At the r²SCAN+D3(BJ) level, TiTe3 in P21/m shows a density of 6.599 g/cm³, a mean distance to the nearest neighbour of 2.805 Å, a lattice constant a of 5.889 Å, a lattice constant b of 3.744 Å, a lattice constant c of 9.964 Å and a β of the conventional cell of 99.39 °.

According to DFT-PBEsol, NaCaLaF₆ in P3 ((0001)-plane biaxial strain: -3%, cell clamped out of plane) has a static permittivity of 8.7.

According to PET-OMat-S+D3(BJ) (machine-learned potential), GaAlSb2 in C2/m has an elastic Debye temperature of 246.7 K.

According to rMS-RPBEl, ordered TaW₀.₅Mo₀.₅ in Fm-3m has a density of states within about 0.2 eV of the Fermi level of 0.678 states/eV per atom and a mean Fermi velocity of 7.086 10⁵ m/s.

At the PET-OMat-S (machine-learned potential) level, PdRu₇Si₄ in I-42m shows an energy of formation of -0.18 eV per atom.

According to DFT-r2SCAN, ordered WSi₀.₅Ge₀.₅ in Pmmm (using the Ti₂SiGe cell parameters) has a density of states within about 0.2 eV of the Fermi level of 0.717 states/eV per atom, a mean Fermi velocity of 5.638 10⁵ m/s, a Drude plasma energy (mean over directions) of 8.033 eV and a resistivity times mean free path, ρλ (mean over directions) of 5.696 10⁻¹⁶ Ω m².

At the vdW-DF3-opt2 level, Nb₄W in I4/m (+1.5% biaxial strain parallel to (001)) shows a density of states within about 0.2 eV of the Fermi level of 1.138 states/eV per atom, an energy relative to the unstrained cell of 4.786 meV/atom and a mean in-plane stress, positive in tension of 3.086 GPa.

According to DFT-HSE06, YZr₂N₃ in P-3m1 has a density of states within about 0.2 eV of the Fermi level of 0.225 states/eV per atom.

According to PET-MAD-S 1.6 (machine-learned potential), MgRhZn in Pm (remark: doubtful) has an energy of formation of -0.43 eV per atom.

At the DFT (LDA) level, NbPt₃ in P6₃/mmc (using the NbIr₃ cell parameters) shows a density of states within about 0.2 eV of the Fermi level of 0.652 states/eV per atom.

At the SOGGA11 level, Ba₂SrLa₃N₃O₃ in Cm shows a mean electronic relative permittivity of 6.287 and a long-wavelength refractive index (mean over directions) of 2.507.

According to PET-OMAD-S (machine-learned potential), ScPtBi in F-43m has a Poisson's ratio (Hill average) of 0.303, a longitudinal speed of sound in a polycrystal of 3.867 km/s, a transverse speed of sound in a polycrystal of 2.056 km/s and an elastic Debye temperature of 243.1 K.

At the RPA@r²SCAN level, Sr2SiGeN4 in I-4 shows an energy of mixing from SrGeN2 and SrSiN2 in the I-42d structure of 4.290 meV/atom.

According to DFT-PBEsol, Si₇C₅ in P31m has a static permittivity of 12.5.

At the DFT-PBEsol level, MoPt₃ in R-3m shows a volume of 15.0 Å³ per atom.

According to DFT (LDA), CuSnBi in F-43m has an energy of formation of 0.13 eV per atom.

At the HSE06+D3(BJ) level, Hf3Te2 in I4/mmm (+0.75% biaxial strain in the (001) plane) shows a lowest optical phonon at the zone centre (negative if imaginary) of 69.77 cm⁻¹.

At the DFT-PBEsol level, PbCdSn₂Se₄ in Pmmm shows a shear modulus (Hill average) of 26.88 GPa, a Young's modulus (Hill average) of 69.83 GPa, a Poisson's ratio (Hill average) of 0.299, a longitudinal speed of sound in a polycrystal of 3.654 km/s, a transverse speed of sound in a polycrystal of 1.956 km/s and an elastic Debye temperature of 220.1 K.

At the DFT-PBEsol level, NiHf in P2₁/m shows a lowest optical phonon at the zone centre (negative if imaginary) of 95.04 cm⁻¹.

At the DFT-PBEsol level, Li₂ScO₆Cl in R-3 shows a bulk modulus of 140 GPa.

According to DFT-r2SCAN, BaZrIr in P4/nmm has an energy of formation of -0.56 eV per atom.

At the Stillinger-Weber (force field) level, Cd2Zn2STe3 in Amm2 shows a shear modulus (Hill average) of 23.81 GPa, a Young's modulus (Hill average) of 62.73 GPa, a Poisson's ratio (Hill average) of 0.317, a longitudinal speed of sound in a polycrystal of 3.991 km/s, a transverse speed of sound in a polycrystal of 2.065 km/s and an elastic Debye temperature of 224.9 K.

At the DFT-PBEsol level, Ca₂IrInN in P4/mmm shows a volume of 19.4 Å³ per atom.

According to rVV10, Hf₂Sn₂PtS₁₀ in P-3m1 has a bulk modulus of 41 GPa.

According to optB88-vdW, Mg₂Cd₂S₃Se in P3m1 (remark: doubtful: it includes the strain energy of another functional's geometry) has an energy of formation of -1.17 eV per atom.

According to DSH, zinc-blende BeS in F-43m (-0.75% biaxial strain in the (110) plane) has a calculated band gap of 4.54 eV. In experiments on unstrained BeS (F-43m), the band gap is 5.5 eV.

At the r²SCAN+D4 level, Ga₂Al₂PAs₃ in Fmm2 (+0.75% biaxial strain parallel to (001)) shows a volume of 22.1 Å³ per atom.

According to SG4, Cd₂Hg₂SeS₂Te in Pm has a volume of 28.1 Å³ per atom.

At the DFT-r2SCAN level, Ru8Ga in I4/mmm shows a density of 11.85 g/cm³, a mean distance to the nearest neighbour of 2.599 Å, a lattice constant a of 8.066 Å, a lattice constant c of 3.785 Å and a mean distance from the Ru site to its 12 nearest neighbours of 2.679 Å.

At the GFN1-xTB (tight binding) level, tetragonal Cu₂HgI₄ shows a calculated smallest direct gap of 2.874 eV. Measurements on Cu2HgI4 (I-42m) find a band gap of 1.96 eV (film, optical measurement).

At the PET-OMat-S (machine-learned potential) level, BeCuAgGeSe4 in I-4 shows an energy of formation of -0.32 eV per atom.

According to DFT (LDA), Zr3Mo in Cmmm has a calculated band gap of 0.00 eV.